We ran DFT (LDA) on Al2SeS [R3m] and found that its calculated min. direct gap is 2.326 eV. When a sheet of SnSSe [C2/m] (3-layer slab) is calculated with PBE0@PBE, the calculated min. direct gap is 2.502 eV. When the scheelite ZrGeO$_{4}$ (001) surface (10.7 Å slab) is calculated with DFT (PBE), the calculated min. direct gap is 3.662 eV. When a sheet of Sn$_{3}$PtSe$_{8}$ [C2/m] (number of layers: 1) is calculated with rev-vdW-DF2, the calculated min. direct gap is 0.919 eV. When the Al$_{2}$InGa$_{2}$P$_{3}$As$_{2}$ (010) surface [Cm] (8.0 Å slab) is calculated with PBE+D3(BJ), the calculated min. direct gap is 1.515 eV. When α-quartz GeO2 [P3221] is calculated with DFT (r2SCAN), the calculated min. direct gap is 4.149 eV. In the lab, GeO2 (P3221) shows a band gap of 6.6 eV (hexagonal, quartz type). When the CdPdO$_{2}$ (110) surface [Pmna] (7.0 Å slab) is calculated with DFT (PBEsol), the calculated min. direct gap is 0.542 eV. We ran r2SCAN+rVV10 on the Si$_{2}$N$_{2}$O (110) surface [Cmc2$_{1}$] (9.4 Å slab) and found that its calculated min. direct gap is 4.424 eV. When a sheet of HfPt$_{3}$Se$_{4}$Te$_{4}$ [P3m1] (number of layers: 1) is calculated with rev-vdW-DF2, the calculated min. direct gap is 0.522 eV. When the InCu$_{3}$O$_{2}$ (0001) surface [R$\bar{3}$m] (13.0 Å slab) is calculated with BLYP, the calculated min. direct gap is 0.441 eV. When the CdZnSeTe (11$\bar{2}$0) surface [R3m] (15.3 Å slab) is calculated with DFT (r2SCAN), the calculated min. direct gap is 1.564 eV. We ran HSEsol on a sheet of 1T-SnSe$_{2}$ (2-layer slab) and found that its calculated min. direct gap is 1.528 eV. Measurements on bulk SnSe2 (P-3m1) find a smallest direct gap of 1.62 eV (optical measurement). We ran DFT (PBEsol) on alpha-quartz SiO2 [P3121] and found that its calculated min. direct gap is 5.991 eV. When SiO2 (P42/mnm) is measured, the optical gap is 8.75 eV (single crystal, 290 K, optical absorption threshold). When the InAl$_{4}$As$_{4}$Sb (010) surface [Imm2] (4.1 Å slab) is calculated with DFT (LDA), the calculated min. direct gap is 1.432 eV. When the ordered Si$_{0.5}$Ge$_{0.5}$O$_{2}$ (100) surface [Cmmm] (12.3 Å slab) is calculated with DFT (PBE), the calculated min. direct gap is 2.554 eV. When the ordered HgSe$_{0.5}$Te$_{0.5}$ (11$\bar{2}$0) surface [P3m1] (6.6 Å slab) is calculated with DFT (r2SCAN), the calculated min. direct gap is 1.380 eV. When the Ge$_{2}$N$_{2}$O (010) surface [Cmc2$_{1}$] (8.7 Å slab) is calculated with PBE0@PBE, the calculated min. direct gap is 3.875 eV. When the (100) surface of orthorhombic Bi2Se3 [Pnma] (17.5 Å film) is calculated with HSE06@PBE, the calculated min. direct gap is 1.584 eV. In the lab, bulk Bi2Se3 (tetradymite, R-3m) shows a band gap of 0.27 eV (298 K). When the tetragonal SiS$_{2}$ (110) surface [I$\bar{4}$2d] (11.7 Å slab) is calculated with DFT (PBEsol), the calculated min. direct gap is 2.414 eV. When a (11-20) film of ordered Hg$_{0.4}$Zn$_{0.6}$S (film thickness ~8 Å, plane indexed on the ordered lattice, Se replacing the outermost S atoms) is calculated with PBE0@PBE, the calculated min. direct gap is 3.085 eV. When the ordered Sc$_{0.75}$Al$_{0.25}$N (11$\bar{2}$0) surface [R$\bar{3}$m] (7.7 Å slab) is calculated with optB88-vdW, the calculated min. direct gap is 0.297 eV. We ran DFT (PBE) on the (11-20) surface of CuPt-ordered Ga2AsSb [R3m] (4.2 Å film) and found that its calculated min. direct gap is 1.587 eV. As measured, bulk GaAs0.5Sb0.5 (alloy, F-43m) has a band gap of 0.81 eV. When the MgZnNF (11$\bar{2}$0) surface [P$\bar{6}$m2] (7.0 Å slab) is calculated with PW91, the calculated min. direct gap is 1.585 eV. When CdPbSeTe [P3m1] is calculated with optB88-vdW, the calculated min. direct gap is 1.292 eV.